First-principles data

- LiIr2AgO6 (space group R3): BEEF-vdW density of electronic states g(E) within roughly 0.2 eV on either side of the Fermi level 0.651 states/eV per atom
- BaAuCdGe2 (space group I-4m2): DFT (PBEsol) density of electronic states g(E) within roughly 0.2 eV on either side of the Fermi level 0.277 states/eV per atom
- U-Ga compound UGa₂ (space group P6/mmm): PBEsol+SOC (remark: doubtful: the cell's symmetry or starting geometry may have kept it from a lower structure) density of electronic states g(E) within roughly 0.2 eV on either side of the Fermi level 1.615 states/eV per atom, largest atomic spin magnetic moment 1.710 Bohr magnetons, maximum absolute site-resolved orbital moment m_orb 1.031 Bohr magnetons [experiment: ordered moment 3 μB (for U, neutron diffraction)]
- Ag-Cu compound Ag₅Cu₃ (space group Amm2): DFT (PBEsol) density of electronic states g(E) within roughly 0.2 eV on either side of the Fermi level 0.264 states/eV per atom
- Mg-Pd-In compound Mg₄Pd₃In (space group P4/mmm), uniaxially strained by -2.4% along [001]: optB88-vdW density of electronic states g(E) within roughly 0.2 eV on either side of the Fermi level 0.328 states/eV per atom
- BaPt₂Ge (barium platinum germanide) (space group P6₃/mmc): HISS density of electronic states g(E) within roughly 0.2 eV on either side of the Fermi level 0.389 states/eV per atom
- Mg₄ScSe₅ (magnesium scandium selenide) (space group I4/mmm): DFT (r2SCAN) density of electronic states g(E) within roughly 0.2 eV on either side of the Fermi level 0.233 states/eV per atom
- HfTa3C3Si (space group R3m): r2SCAN+SOC density of electronic states g(E) within roughly 0.2 eV on either side of the Fermi level 0.461 states/eV per atom